| Compound | Space group | Method | Remark | Enthalpy of formation [eV/atom] | measured |
|---|---|---|---|---|---|
| copper scandium gallium oxide (Cu2ScGaO4) | P-3m1, no. 164 | DFT-LDA | - | -2.06 | - |
| LaVS4 | P2/m | PET-OMat-S (machine-learned potential) | doubtful: it includes the strain energy of another functional's geometry | -1.08 | - |
| GeSi7 | P3m1, no. 156 | WC | - | 0.02 | - |
| Pb2AsTaO6 | Fm-3m, no. 225 | GGA-PBE | - | -1.62 | - |
| PbSi3C2Ge2 | Cmm2, no. 35 | DFT-LDA | doubtful: it includes the strain energy of another functional's geometry | 0.44 | - |
| scandium gallium nitride (Sc3GaN4) | Pm, no. 6 | PET-MAD-S 1.6 (machine-learned potential) | - | -1.65 | - |
| ScPdZn | Cmcm | PET-OMat-S (machine-learned potential) | - | -0.71 | - |
| zinc-blende strontium oxide | F-43m, no. 216 | MACE-MPA-0 (machine-learned potential) | - | -2.72 | SrO (Fm-3m): formation enthalpy -141.1 kcal/mol (298 K) |
| rhenium germanide (ReGe2) | I4/mmm, no. 139 | GGA-PBEsol | - | 0.13 | ReGe2 (phase not stated): formation enthalpy -8.37 kJ/mol (vapor-tension measurements) |
| CdHg5Te6 | P1 | GGA-PBEsol | - | -0.14 | - |
| zirconium silicon telluride | P4/nmm, no. 129 | DFT-LDA | doubtful: it includes the strain energy of another functional's geometry | -0.86 | - |
| HfCo3Al2 | P6/mmm | revPBE | - | -0.34 | - |
| strontium titanium tin oxide (Sr2TiSnO6) | P4/mmm, no. 123 | GGA-PBE | - | -2.59 | - |
| Ga2Al3AsSb4 | Imm2, no. 44 | PBE+D3 | - | -0.21 | - |
| rubidium cadmium bromide | P63mc, no. 186 | WC | doubtful: it includes the strain energy of another functional's geometry | -1.34 | RbCdBr3 (Pnma): formation enthalpy -727 kJ/mol (by solution calorimetry) |
| ZrGe3Si2N8 | C2, no. 5 | PET-MAD-S 1.6 (machine-learned potential) | - | -0.68 | - |